Simulation summary

According to r2SCAN+U, Pu7AsCl12 (space group R-3) has an atomic volume of 33.3 Å³/atom.
According to r2SCAN+rVV10, the sodium bismuth tin sulfide NaBiSnS3 (space group P2_1/m) has an atomic volume of 25.1 Å³/atom.
At the r2SCAN level, PtGa2Al8 intermetallic (space group C2/m) shows an atomic volume of 17.2 Å³/atom.
According to r2SCAN, the rubidium potassium hydride RbK4H5 (space group C2/m) has an atomic volume of 23.5 Å³/atom.
At the r2SCAN level, LiCm(CN2)2 (space group P2_1/m) shows an atomic volume of 12.0 Å³/atom.
According to r2SCAN, Ti4CuInN2 (space group P-6m2) has an atomic volume of 13.3 Å³/atom.
According to r2SCAN, Sc3NiIr2Al3 intermetallic (space group P-62m) has an atomic volume of 16.5 Å³/atom.
At the r2SCAN+rVV10 level, the rubidium titanium telluride RbTiTe2 (space group C2/c) shows an atomic volume of 38.0 Å³/atom.
At the r2SCAN level, the magnesium palladium silicide Mg2Pd5Si (space group Pbam) shows an atomic volume of 14.6 Å³/atom.
At the r2SCAN+U level, MgMn4Ta4Nb4O24 (space group P1) shows an atomic volume of 11.9 Å³/atom.
According to r2SCAN, HoAuIn intermetallic (space group P-62m) has an atomic volume of 22.4 Å³/atom. In the lab, it shows a volume of 22.02 Å³/atom (diffraction).
According to r2SCAN, Ca2AgTeO6 (space group P1) has an atomic volume of 13.3 Å³/atom.
According to r2SCAN, Ba2Ag2Sn (space group C2/c) has an atomic volume of 30.9 Å³/atom.
According to r2SCAN, CuZn2 intermetallic (space group C2/m) has an atomic volume of 12.9 Å³/atom.
According to r2SCAN, Ti3Nb2In2 intermetallic (space group C2/m) has an atomic volume of 18.5 Å³/atom.
According to r2SCAN, the francium niobium fluoride Fr3NbF8 (space group I-42m) has an atomic volume of 20.4 Å³/atom.